formula  space group  case  theory  remark  result  experimental value
CsNbN2  I-42d  -  r2SCAN+rVV10  -  V/N 20.8 A^3/atom  -
V3OF5  Pmn21  -  DFT-r2SCAN  -  V/N 11.8 A^3/atom  -
Sr8Ni  I-4m2  -  DFT-r2SCAN  -  V/N 50.6 A^3/atom  -
NiV2Se4  C2/m  -  DFT-PBE  -  heat of formation -0.59 eV per atom  -
TcO(SO4)  C2/c  -  DFT-r2SCAN  -  density ρ 3.97 g/cm^3; energy above the convex hull of competing phases 25 meV/atom; E_coh 4.76 eV per atom  -
CsCaBi  P4/nmm  -  HSEsol  -  net spin moment 0.00 μB per atom  -
RbClF2  P4/mmm  -  r2SCAN+rVV10  -  net spin moment 0.00 μB per atom  -
Ac2CdO4  Fd-3m  treated as non-magnetic  DFT-r2SCAN  -  heat of formation -2.65 eV per atom  -
MgCN2  R-3m  -  DFT-r2SCAN  -  heat of formation -0.76 eV per atom  formation enthalpy = -60.3 kcal/mol (298 K)
NaScSi2O6 pyroxene  -  -  DFT-r2SCAN  -  density ρ 3.21 g/cm^3; energy above the convex hull of competing phases -41 meV/atom; E_coh 6.31 eV per atom  -
LuTaCS  R3m  -  DFT-PBE  -  shear modulus 121 GPa; modulus of elasticity in tension 292 GPa  -
half-Heusler MnPtSn  F-43m  -  DFT-PBE  -  heat of formation -0.30 eV per atom  -
KZr3Te6  R-3  -  r2SCAN+rVV10  -  heat of formation -1.12 eV per atom  -
RbMg2HTe2  P4/mmm  -  r2SCAN+rVV10  -  density ρ 4.12 g/cm^3; E_coh 2.88 eV per atom  -
YRhAl4  Cmcm  -  DFT-PBE  -  V/N 18.2 A^3/atom  -
ordered Cs0.5Na0.5I  P4/nmm  -  DFT-HSE06  -  calculated minimum vertical gap between the valence and conduction bands 4.53 eV; density ρ 3.45 g/cm^3; energy above the convex hull of competing phases 41 meV/atom  -
BeCO3  P4122  -  DFT-r2SCAN  -  V/N 10.1 A^3/atom  -
LuTiGe  I4/mmm  -  DFT-r2SCAN  -  site magnetic moment (max.) 0.97 μB; volume magnetization μ_0M 0.33 T; spin polarization ratio at the Fermi energy (absolute value) 52 %; energy of the lowest non-ferromagnetic order relative to the ferromagnetic state 50 meV per magnetic atom  -
ErFe2B2  I4/mmm  -  DFT-PBE  4f moments left out  site magnetic moment (max.) 0.72 μB; volume magnetization μ_0M 0.00 T; spin polarization ratio at the Fermi energy (absolute value) 0.0 %; energy of the lowest non-ferromagnetic order relative to the ferromagnetic state -6 meV per magnetic atom  -
NaMg4BN4  R-3m  -  DFT-r2SCAN  -  heat of formation -0.82 eV per atom  -
CuSeS  P213  -  r2SCAN+rVV10  -  V/N 17.4 A^3/atom  -
CsNiWCl6  Pmma  -  r2SCAN+U+rVV10  -  calculated band gap 2.57 eV  -
K2CuAlP2  Ibam  -  DFT-HSE06  -  calculated minimum vertical gap between the valence and conduction bands 1.84 eV  -
Li4Mo3O8  Cm  -  DFT-r2SCAN  -  density ρ 5.13 g/cm^3; E_coh 5.26 eV per atom  -
LaHBr2  P63/mmc  -  rev-vdW-DF2  -  calculated difference between the minimum direct gap and the fundamental band gap of the freestanding monolayer 0.11 eV; isolated-layer ionization energy IE (work function if metallic) 7.29 eV; work function difference ΔΦ between the two faces of a free-standing layer 0.00 eV; calculated band gap increase from bulk to freestanding monolayer 0.15 eV; net sheet magnetisation of a free-standing layer 0 μB per nm²  -
Rb3Lu2InO6  Cm  -  DFT-HSE06  -  net spin moment 0.00 μB per atom  -
ScTi2H4  Fd-3m  -  DFT-PBEsol  -  heat of formation -0.52 eV per atom  -
Ni3TeO6  R3  -  DFT-r2SCAN  -  V/N 10.3 A^3/atom  volume = 10.37 Å³/atom (292 K, diffraction)
CrAsO3  R-3  -  r2SCAN+rVV10  -  shear modulus 31 GPa; modulus of elasticity in tension 78 GPa  -
defect chalcopyrite CdGa2S4  -  -  vdW-DF3-opt2  -  net spin moment 0.00 μB per atom  -
YBiO2I2  P4mm  gap: HSE06, wavelength: 775, thickness: 500  an independent-particle absorption spectrum (r2SCAN, shifted to HSE06's gap)  -  calculated absorption onset relative to the band gap 0.49 eV; variation of the optical absorption onset with polarisation 0.15 eV; abs. coeff. (775 nm) 0.00 per μm; photovoltaic efficiency limit for an absorber thickness of 500 nm 2.6 %; RI at 775 nm 2.46; birefringence at 775 nm 0.181  -
Sc2Rh5AgB2  P4/mmm  -  DFT-r2SCAN  -  heat of formation -0.66 eV per atom  -